Simulation summary

At the MACE-MPA-0 (machine-learned potential) level, AlGa (space group R-3m) (-1.5% biaxial strain in the (0001) plane) shows a lowest optical-branch frequency at the BZ center (negative for an imaginary mode) of 75.74 1/cm.
According to PBEsol, trigonal Co₇Cu₂Ni (space group No. 156) (at 20 GPa) has a total magnetic moment per atom of 1.1 Bohr magnetons per atom.
According to LDA, ST12 germanium (-1.5% biaxial strain in the (100) plane) has a volume per atom of 20 Å3/atom. Experimentally, unstrained Ge (P43212) has a volume of 20.45 Å³/atom (diffraction).
At the PBEsol level, rhombohedral CdLaPSe (space group No. 166) (on the lattice of LaCdPS) shows an arithmetic mean of the Voigt and Reuss shear moduli of 27.11 GPa, a Young's modulus (Voigt–Reuss–Hill average) of 72.59 GPa, a second-order elastic constant C11 of 110.6 GPa, a second-order elastic constant C12 of 61.31 GPa and a second-order elastic constant C13 of 58.10 GPa.
At the HSE06 level, hexagonal Bi₂Mn₆Ni (space group No. 189) (-2% biaxial strain in the (10-10) plane) (remark: doubtful) shows a spin polarization ratio near the Fermi energy of 18.18 %.
According to SevenNet-0 (machine-learned potential), PbTi2HfO6 (space group Fm-3m) (at 8 GPa) has a volume per atom of 11 Å3/atom.
According to r2SCAN, CoCuAl2 (space group I4/mmm) (-1% uniaxial strain along [110]) has an a of 4.025 Å, a length of lattice vector c of 11.85 Å, a density ρ of 6.107 g/cm^3, an average nearest-neighbour interatomic distance of 2.463 Å, a min. Al–1NN distance of 2.453 Å and a longest Al–X distance (X = first-shell neighbor) of 2.962 Å.
At the HSE06 level, orthorhombic C₂N₃Ti₅ (space group No. 71) (+1.5% biaxial strain in the (001) plane) shows a calculated band gap E_g of 0.0 eV.
According to TASK, Mo3Se3S2Te (space group Cm) has a reciprocal of the direction-averaged inverse hole effective mass of 0.856 mₑ.
At the r²SCAN+rVV10 level, Au5Sn (space group R32) (+3% biaxial strain in the (0001) plane, other dimensions held) (remark: doubtful: the k-mesh, or the interpolation on it, may be too coarse) shows a DOS near E_F (about ±0.2 eV) of 0.304 states/eV per atom.
At the PET-OMat-S+D3(BJ) (machine-learned potential) level, triclinic Cs₄SSeTe₄Tl₄ (space group No. 2) (-0.75% biaxial strain in the (001) plane) shows a volume per atom of 42 Å3/atom.
At the PBEsol level, orthorhombic Al₃Co₄Ge (space group No. 47) (-3% uniaxial strain along [001], other dimensions held) shows an average nearest-neighbour interatomic distance of 2.389 Å, a min. Al–1NN distance of 2.379 Å and a longest Al–X distance (X = first-shell neighbor) of 2.849 Å.
At the HSE06 level, cubic perovskite F₃NiTl (+2% biaxial strain in the (110) plane, other dimensions held) shows a total magnetic moment per atom of 0.0 Bohr magnetons per atom. In experiments on unstrained F3NiTl (6H, P63/mmc), the saturation moment per atom is 0.084 μB (77 K).
According to r2SCAN, trigonal BaCr₂GaO₈ (space group No. 147) (no spin) has an a of 5.142 Å, a length of lattice vector c of 7.361 Å, a density ρ of 4.325 g/cm^3 and an average nearest-neighbour interatomic distance of 1.802 Å.
At the r2SCAN level, tetragonal N₄Rb₂TiW (space group No. 82) (+2% biaxial strain in the (001) plane, other dimensions held) shows a m_e* of 0.54 mₑ.
According to PBEsol, hexagonal Mn₂Pu (space group No. 194) (remark: doubtful: the run may have ended in a false, metastable or unconverged electronic or spin state) has a total magnetic moment per atom of 0.1 Bohr magnetons per atom.
According to r²SCAN+D3(BJ), monoclinic SSeW (space group No. 6) has an a of 5.595 Å, a cell parameter along the b axis of 3.232 Å, a length of lattice vector c of 12.79 Å, a density ρ of 8.469 g/cm^3, an average nearest-neighbour interatomic distance of 2.446 Å and a β (conventional cell) of 90.42 deg.
According to LDA, Ba2IrO6 (space group Fm-3m) has a DOS near E_F (about ±0.2 eV) of 0.599 states/eV per atom.
According to PBEsol, Zr2Zn3Ga (space group Fmmm) has a volume per atom of 17 Å3/atom.
According to r2SCAN, monoclinic As₄Hf₂Ta₃ (space group No. 8) has a density ρ of 11.20 g/cm^3, an average nearest-neighbour interatomic distance of 2.651 Å, an a of 13.94 Å, a cell parameter along the b axis of 3.530 Å, a length of lattice vector c of 9.724 Å and a β (conventional cell) of 132.0 deg.
At the OFR2 level, NpAlGa (space group P63/mmc) shows a DOS near E_F (about ±0.4 eV) of 1.292 states/eV per atom, a spin polarization ratio near the Fermi energy of 20.08 % and a highest spin magnetic moment among all atomic sites of 3.410 μB.
At the SevenNet-0 (machine-learned potential) level, tetragonal Au₃PbSr (space group No. 129) shows a second-order elastic constant C11 of 49.44 GPa, a second-order elastic constant C12 of 50.50 GPa, a second-order elastic constant C13 of 55.86 GPa, a second-order elastic constant C33 of 90.68 GPa and a second-order elastic constant C44 of 4.42 GPa.
According to EAM (force field), orthorhombic Cu₉NiPt₂ (space group No. 65) has an arithmetic mean of the Voigt and Reuss shear moduli of 57.54 GPa, a Young's modulus (Voigt–Reuss–Hill average) of 153.5 GPa, a VRH Poisson's ratio of 0.334, an isotropic aggregate V_P of 4.366 km s⁻¹, a polycrystalline transverse sound velocity of 2.180 km s⁻¹ and a θ_D from the mean sound velocity of 321.0 K.
According to MACE-MPA-0+D3(BJ) (machine-learned potential), rhombohedral As₄Ir₄S₃Te (space group No. 146) (remark: without LO-TO splitting) has an ω_max(Γ) of 350 1/cm.